First-principles data

| crystal | symmetry | system | functional | remark | result | experiment |
|---|---|---|---|---|---|---|
| ordered Mg0.2Zn0.8Se0.2Te0.8 | R3m | P = 1 GPa | HSE06 | - | calculated electronic band gap 1.8 eV | - |
| LaRhSiN | P4/nmm | - | HSE06 | - | K_0 162 GPa | - |
| Cs3AuBr2 | I4/mmm | cell parameters taken from Cs3AuI2 | DSH | - | calculated min. direct gap 4.736 eV | - |
| CaNiC2 | Amm2 | - | MACE-MPA-0 (machine-learned potential) | - | formation energy -0.2 eV/atom | - |
| ordered Cs1.5Rb0.5S | P-4m2 | - | PBEsol | - | formation energy -1.1 eV/atom | - |
| TaTi2InB | P4/mmm | - | PET-OMat-S (machine-learned potential) | - | softest optical mode frequency at q = 0 (negative if unstable) 104.0 cm^-1 | - |
| ordered V2Te0.5Se0.5 | Imma | - | PBEsol+DMFT | - | largest paramagnetic-state d-shell local moment at long times 0.313 Bohr magnetons; instantaneous d-shell moment (maximum over sites) 1.933 Bohr magnetons; mass enhancement m*/m 1.322 | - |
| Ag2Sc4BiAsSe4 | C222 | - | MS0 | - | energy of mixing ΔE_mix (reference states: AgSc2AsSe2 and AgSc2BiSe2, both in space group I-4m2) 1.483 meV per atom | - |
| ZnSe | P63mc | cell parameters taken from ZnS | PBEsol | without LO-TO splitting | ω_max(Γ) 294 cm^-1 | unstrained ZnSe (zinc blende, F-43m): highest zone-centre phonon 205 cm⁻¹ (powder, 300 K, Raman scattering) |
| BaSrSi4 | Immm | - | rev-vdW-DF2 | - | DOS near E_F (about ±0.2 eV) 0.454 states/eV per atom | - |
| InGaAlP3 | P3m1 | +1% biaxial strain in the (0001) plane | PET-OMAD-S (machine-learned potential) | - | cell volume per atom 22 Å3/atom | - |
| MgZrCd | P4/nmm | - | HSE06 | - | DOS near E_F (about ±0.2 eV) 0.505 states/eV per atom | - |